{"formula": "Sc-Pd compound Sc₃Pd", "sg": "Cmcm, orthorhombic", "xc": "AM05", "remark": "doubtful: it includes the strain energy of another functional's geometry", "formation energy per atom [eV per atom]": -0.42}
{"formula": "Zr₄FeNiSb₂ (zirconium iron nickel antimonide)", "sg": "Pm, monoclinic", "case": "cell parameters taken from Zr₄FeNiAs₂", "xc": "PBEsol", "N(E) within ~0.2 eV of EF [states/eV per atom]": 0.788}
{"formula": "C₁₂H₁₂S₄", "sg": "P2₁/c, monoclinic", "case": "pressure: 1 GPa", "xc": "rVV10", "remark": "doubtful: the cell isn't fully relaxed", "minimum optical phonon frequency ω_min at the Γ point (imaginary modes negative) [cm^-1]": 20.92}
{"formula": "NaSeO₂F", "sg": "P2₁/m, monoclinic", "xc": "mBJ", "conduction-band effective mass [m_0]": 2.96}
{"formula": "CsLaS₂ (cesium lanthanum sulfide)", "sg": "R-3m, rhombohedral", "case": "+1.6% equibiaxial strain in (11-20), other strain components zero", "xc": "PBEsol", "remark": "doubtful", "conduction-band effective mass [m_0]": 0.57}
{"formula": "Ta-Ir-Al compound Ta₂IrAl₅", "sg": "C2/m, monoclinic", "case": "ε = +3.6% along [010], all other strain components zero", "xc": "TASK", "N(E) within ~0.2 eV of EF [states/eV per atom]": 0.449}
{"formula": "C₃₂H₃₄N₂O₂S₂", "sg": "P-1, triclinic", "case": "pressure: 4.5 GPa", "xc": "rVV10", "remark": "doubtful: the cell isn't fully relaxed; without LO-TO splitting", "ω_max(Γ) [cm^-1]": 3215}
{"formula": "Ti-Ru compound Ti₃Ru", "sg": "Fm-3m, cubic", "case": "pressure: 10 GPa", "xc": "HSE06", "remark": "doubtful: the k-mesh, or the interpolation on it, may be too coarse", "N(E) within ~0.2 eV of EF [states/eV per atom]": 0.483, "spin polarization near EF [%]": -0.68}
{"formula": "Y2Pd3ZnSi4", "sg": "P-4m2", "case": "-2% biaxial strain in the (001) plane", "xc": "OFR2", "cell volume per atom [Å^3/atom]": 16.7}
{"formula": "Cu-Nb compound CuNb", "sg": "Pm-3m, cubic", "xc": "PBEsol", "bulk modulus [GPa]": 185}
{"formula": "C₁₀H₂Cl₂O₂S₂", "sg": "P2₁/c, monoclinic", "case": "pressure: 6 GPa", "measured": "C10H2Cl2O2S2 (P21/c): a = 3.851, b = 19.822, c = 13.742 Å (single crystal, 100 K, single-crystal X-ray diffraction, on the paper's own axes)", "xc": "r2SCAN+D3(BJ)", "a [Å]": 3.410, "length of lattice vector b [Å]": 18.73, "unit-cell edge length c [Å]": 12.72, "mass density [g/cm3]": 2.377, "mean nearest-neighbour distance [Å]": 1.346, "minimum first-shell distance around H [Å]": 1.071}
{"formula": "Ga₂Al₂PAs₃", "sg": "P3m1, trigonal", "case": "uniaxial strain ε = +2% along [0001]", "xc": "HSE06", "conduction-band effective mass [m_0]": 0.32}
{"formula": "Y-Hg-In compound Y₂Hg₂In", "sg": "P4/mbm, tetragonal", "case": "biaxial ε∥ = -1.5%, (100) plane", "xc": "r2SCAN", "cell volume per atom [Å^3/atom]": 25.1}
{"formula": "Cr-Ni-Sn compound CrNiSn", "sg": "F-43m, cubic", "xc": "PET-OMat-S (machine-learned potential)", "remark": "not the ground state", "cell volume per atom [Å^3/atom]": 17.0}
{"formula": "Ba2YAuO6", "sg": "P4/mmm", "case": "P4/mmm order with 67% unlike pairs", "xc": "r2SCAN+D3(BJ)-ATM", "energy difference ΔE with respect to the Fm-3m ordered configuration [meV per atom]": 91.15}
{"formula": "Ca₂CoNi₃P₄ (calcium cobalt nickel phosphide)", "sg": "P-4m2, tetragonal", "xc": "PBEsol", "cell volume per atom [Å^3/atom]": 13.9}
{"formula": "rock-salt PbTe", "sg": "Fm-3m, cubic", "measured": "bulk modulus 38.9 GPa (6-coordinated)", "xc": "LDA", "bulk modulus [GPa]": 49}
{"formula": "PdPt₂Si₄ (palladium platinum silicide)", "sg": "R-3m, rhombohedral", "xc": "CHGNet 0.3.0 (machine-learned potential)", "cell volume per atom [Å^3/atom]": 15.9}
{"formula": "beta-BeO", "measured": "BeO (bromellite, P63mc): highest zone-centre phonon 1097 cm⁻¹ (Raman)", "xc": "PBEsol", "remark": "without LO-TO splitting", "ω_max(Γ) [cm^-1]": 967}
{"formula": "In₅Al₂As₃Sb₄", "sg": "R3m, rhombohedral", "xc": "vdW-DF-cx", "remark": "doubtful: it includes the strain energy of another functional's geometry", "formation energy per atom [eV per atom]": -0.15}
{"formula": "ZrCoGe (zirconium cobalt germanide)", "sg": "Pnma, orthorhombic", "case": "+1% equibiaxial strain in (001), other strain components zero", "xc": "PBEsol", "N(E) within ~0.4 eV of EF [states/eV per atom]": 0.731, "elastic strain energy [meV per atom]": 3.557, "mean in-plane stress (negative in compression) [GPa]": 3.635}
{"formula": "2H-SrNiO₃", "case": "pressure: 3 GPa", "xc": "r2SCAN", "remark": "doubtful", "hole effective mass (harmonic mean over directions) [m_0]": 3.642}
{"formula": "Pb₂SSe", "case": "ultrathin sheet, +0.8% in-plane biaxial strain", "xc": "LDA", "remark": "doubtful", "ionization energy [eV]": 4.55}
{"formula": "Ag3PSe4", "sg": "Pmn21", "case": "+1.6% biaxial strain in the (100) plane", "xc": "PET-OMat-S+D3(BJ) (machine-learned potential)", "cell volume per atom [Å^3/atom]": 24.0}